Calculated properties

- triclinic ordered CuGa0.5Al0.5SeS [P1, #1]: r²SCAN+D3(BJ) (remark: doubtful: it includes the strain energy of another functional's geometry) ΔE_mix vs. I-4 Cu2GaAlSe4 and I-4 Cu2GaAlS4 4.419 meV per atom
- ScInN2 [P3m1]: rSCAN (remark: doubtful: it includes the strain energy of another functional's geometry) E_form -1.02 eV atom⁻¹
- tetragonal Pd3Ge [I4/mcm, #140]: HSE06 E_form -0.59 eV atom⁻¹
- pyrochlore Lu2V2O7, +1.2% uniaxial strain parallel to [110]: HSE06 V/N 11.1 Å³/atom
- rhombohedral cesium hexafluoroosmate(V) [R-3m, #166], constrained to the FrOsF6 lattice: HSE06 (remark: without LO-TO splitting) ω_max(Γ) 690 1/cm
- rock salt lanthanum monoxide, biaxial ε∥ = +1.5%, (001) plane: HISS+SOC DOS within ~0.2 eV of EF 0.404 states/eV per atom, mean carrier speed at the Fermi energy 9.013 10⁵ m/s
- tetragonal Pt2AgAu5 [I4/mmm, #139]: r²SCAN calculated bandgap energy 0.00 eV
- tetragonal V2Ir3Ga [P4/mmm, #123]: HSE06 E_form -0.61 eV atom⁻¹
- tetragonal ordered Cd0.4Hg0.4Zn0.2S [I-4m2, #119], biaxial ε∥ = -1%, (001) plane: PET-OMat-S (machine-learned potential) V/N 25.0 Å³/atom
- tetragonal Fe2CoZn [P4mm, #99]: HSE06 (remark: without LO-TO splitting) ω_max(Γ) 287 1/cm
- orthorhombic ordered Cd0.75Hg0.25Se0.25Te0.75 [Amm2, #38], constrained to the Pb3HgSeTe3 lattice: mBEEF (remark: doubtful: the gap is so narrow that the bands may be crossed or inverted) calculated minimum direct band gap 0.143 eV
- orthorhombic La3CuGe3 [Imm2, #44], biaxial ε∥ = -3%, (001) plane: PBEsol V/N 23.0 Å³/atom
- rhombohedral Hf2NbCN [R3m, #160]: HISS DOS within ~0.2 eV of EF 0.168 states/eV per atom
- ZnLaYAl [F-43m]: PET-MAD-S 1.6 (machine-learned potential) V/N 25.3 Å³/atom
- NbIr3 [Pm-3m], +2.25% biaxial strain in the (001) plane: AM05 DOS within ~0.2 eV of EF 0.435 states/eV per atom, mean carrier speed at the Fermi energy 5.728 10⁵ m/s, energy difference ΔE with respect to the unstrained lattice 26.49 meV per atom, direction-averaged in-plane stress σip (positive for tension) 12.52 GPa
- tetragonal ordered Cd0.75Zn0.25Pt [I4/mmm, #139]: optB88-vdW DOS within ~0.2 eV of EF 0.253 states/eV per atom
- SrMo2Si2C [P4/mmm]: MACE-MPA-0 (machine-learned potential) E_form -0.29 eV atom⁻¹
- tetragonal MgSc2Zr [P4/mmm, #123]: MACE-MPA-0 (machine-learned potential) (remark: without LO-TO splitting) ω_max(Γ) 202 1/cm
- tetragonal ordered Ti4FeZn0.5Cd0.5 [I4/mmm, #139], +0.75% uniaxial strain parallel to [001]: PBEsol lowest q = 0 optical phonon frequency ν_opt (minus sign if imaginary) 104.2 1/cm
- hexagonal ZrNi6Si4 [P-6m2, #187]: HSE06 V/N 12.0 Å³/atom
- tetragonal TiGaAs [P4/nmm, #129]: HSE12s calculated bandgap energy 0.00 eV
- hexagonal palladium dioxide [P63mc, #186], (0001) plane strained biaxially by +1.5%, remaining dimensions unchanged: M06-SX calculated bandgap energy 3.00 eV
- trigonal Ti4CSb2P [P-3m1, #164]: r²SCAN E_form -0.84 eV atom⁻¹
- 2H-silicon carbide, +2.25% [11-20]/[1-100] shear strain: PBEsol (remark: without LO-TO splitting) ω_max(Γ) 826 1/cm; vs measured: unstrained SiC (3C (zinc blende), F-43m): highest zone-centre phonon 797.5 cm⁻¹ (292 K, FTIR reflectance)